{"compound": "NiRuGe2", "space_group": "#4", "system": "+1% biaxial strain parallel to (010)", "method": "PBE", "D(EF) [states/eV per atom]": 0.158, "elastic strain energy [meV per atom]": 1.862, "average in-plane stress (tensile positive) [GPa]": 2.110}
{"compound": "double perovskite WNiCa2O6", "method": "r²SCAN", "largest atomic spin magnetic moment [μ_B]": 1.690, "experiment": "ordered moment = 1.94 μB (for Ni, at 10 K, by neutron diffraction, on a powder)"}
{"compound": "NbTaNa2O6", "space_group": "#146", "method": "SevenNet-0 (machine-learned potential)", "minimum optical phonon frequency ω_min at the Γ point (imaginary modes negative) [cm^-1]": 72.71}
{"compound": "Hf2CoNi2Si4", "space_group": "Imm2", "system": "at 5 GPa", "method": "PBE", "V/N [Å^3/atom]": 15.0}
{"compound": "diplatinum silicide", "space_group": "#194", "system": "under 12 GPa pressure", "method": "PET-OMat-S (machine-learned potential)", "V/N [Å^3/atom]": 14.3, "experiment": "Pt2Si (I4/mmm) at ambient pressure: volume = 15.49 Å³/atom (diffraction)"}
{"compound": "NbVK2O6", "space_group": "#6", "method": "MACE-MPA-0 (machine-learned potential)", "remark": "doubtful", "V/N [Å^3/atom]": 15.1}
{"compound": "ScBN2", "space_group": "#156", "system": "cell parameters taken from AlBN2", "method": "r²SCAN", "average electron effective mass [m_e]": 1.86}
{"compound": "NaRuO2", "space_group": "R-3m", "system": "-1.5% uniaxial strain along [0001]", "method": "PBE", "minimum optical phonon frequency ω_min at the Γ point (imaginary modes negative) [cm^-1]": 178.4}
{"compound": "Co2Cu2AsSb", "space_group": "#99", "method": "PBE", "cell length a [angstrom]": 3.865, "cell parameter along the c axis [angstrom]": 5.853, "volumetric mass density [g cm⁻³]": 8.389, "avg. NN distance rNN [angstrom]": 2.478, "shortest Cu nearest-neighbour distance [angstrom]": 2.531, "distance from copper to the furthest atom in its first coordination sphere [angstrom]": 2.740}
{"compound": "Ag2CrF6", "space_group": "P-3m1", "method": "PBE+U", "V/N [Å^3/atom]": 14.8}
{"compound": "CdCsI2Br", "space_group": "#47", "method": "PET-MAD-S 1.6 (machine-learned potential)", "minimum optical phonon frequency ω_min at the Γ point (imaginary modes negative) [cm^-1]": 16.77}
{"compound": "CsCl-type cesium iodide", "space_group": "#221", "method": "MS2", "V/N [Å^3/atom]": 49.1, "experiment": "volume = 47.62 Å³/atom (diffraction)"}
{"compound": "Ga2InBN4", "space_group": "#156", "system": "under 8 GPa pressure", "method": "rev-vdW-DF2", "average electron effective mass [m_e]": 0.21}
{"compound": "HfZrN2", "space_group": "P4/mmm", "system": "+1% biaxial strain in the (001) plane", "method": "SevenNet-l3i5 (machine-learned potential)", "V/N [Å^3/atom]": 12.1}
{"compound": "A15 Ta3Si", "space_group": "#223", "method": "PBEsol", "density of states within about 0.2 eV of the Fermi energy [states/eV per atom]": 1.069}
{"compound": "Ga3PAs2", "space_group": "I-4m2", "method": "PBE", "V/N [Å^3/atom]": 23.1}
{"compound": "barium vanadium sulfide", "space_group": "#194", "system": "cell parameters taken from BaZrS3", "method": "PBE", "density of states within about 0.2 eV of the Fermi energy [states/eV per atom]": 0.461, "spin polarization near EF [%]": 87.94, "largest atomic spin magnetic moment [μ_B]": 1.057}
{"compound": "Sr2ZrTiO6", "space_group": "Pmm2", "method": "HSE06", "calculated smallest valence-to-conduction band gap at the same k-point [eV]": 4.383}
{"compound": "CuTa", "space_group": "#166", "method": "PBE", "formation energy from the elements [eV/atom]": 0.27}
{"compound": "GaAlIn4Sb6", "space_group": "#156", "system": "-2.4% biaxial strain parallel to (0001)", "method": "PBE", "cell length a [angstrom]": 4.494, "cell parameter along the c axis [angstrom]": 45.57, "volumetric mass density [g cm⁻³]": 5.362, "avg. NN distance rNN [angstrom]": 2.755, "shortest Ga nearest-neighbour distance [angstrom]": 2.692, "distance from gallium to the furthest atom in its first coordination sphere [angstrom]": 2.729}
{"compound": "Fe3AlH", "space_group": "Pm-3m", "method": "PET-OMat-S (machine-learned potential)", "isotropic shear modulus μ (Hill approximation) [GPa]": 76.20, "VRH Young's modulus [GPa]": 195.9, "C11 [GPa]": 219.5, "C12 [GPa]": 118.3, "C44 [GPa]": 100.2}
{"compound": "ZrNCl", "space_group": "R-3m", "system": "-1.5% biaxial strain in the (0001) plane", "method": "PET-OMat-S+D3(BJ) (machine-learned potential)", "V/N [Å^3/atom]": 16.8, "experiment": "unstrained ZrNCl (R-3m): volume = 17.29 Å³/atom (diffraction)"}
{"compound": "SmCr4Ge2", "space_group": "I4/mcm", "method": "PBE", "formation energy from the elements [eV/atom]": -0.08}
{"compound": "BZO", "space_group": "#99", "system": "cell parameters taken from BaTiO3", "method": "PBEsol", "calculated band-gap energy [eV]": 3.28, "experiment": "unstrained BaZrO3 (cubic perovskite, Pm-3m): band gap = 5.3 eV"}
{"compound": "PtS2", "space_group": "P-3m1", "method": "PBE+D3(BJ)", "V/N [Å^3/atom]": 17.2, "experiment": "volume = 18.26 Å³/atom (diffraction)"}
{"compound": "Ti2Ba2N3F3", "space_group": "#115", "system": "cell parameters taken from Ba2Zr2N3F3", "method": "PBE", "avg. NN distance rNN [angstrom]": 2.288, "average nearest-neighbor distance at the 6-coordinate Ti site [angstrom]": 2.176}
{"compound": "FeCrO3", "space_group": "#161", "method": "PBE", "formation energy from the elements [eV/atom]": -1.63}
{"compound": "stannous oxide", "space_group": "#36", "system": "under 4 GPa pressure", "method": "rev-vdW-DF2", "average electron effective mass [m_e]": 0.23}
{"compound": "indium tantalate", "space_group": "#115", "method": "PBEsol", "remark": "without LO-TO splitting", "highest Γ-point phonon frequency [cm^-1]": 677, "experiment": "InTaO4 (P2/c): highest zone-centre phonon = 829 cm⁻¹ (powder, Raman scattering)"}
{"compound": "Ba3GeS4", "space_group": "Pm-3m", "method": "PBEsol", "minimum optical phonon frequency ω_min at the Γ point (imaginary modes negative) [cm^-1]": -213.1}
{"compound": "heazlewoodite-type trinickel diselenide", "system": "-0.5% biaxial strain parallel to (0001)", "method": "LDA", "density of states within about 0.2 eV of the Fermi energy [states/eV per atom]": 0.412, "elastic strain energy [meV per atom]": 0.573, "average in-plane stress (tensile positive) [GPa]": -1.509}
{"compound": "SbVC2", "space_group": "R3m", "method": "LDA", "formation energy from the elements [eV/atom]": 0.85}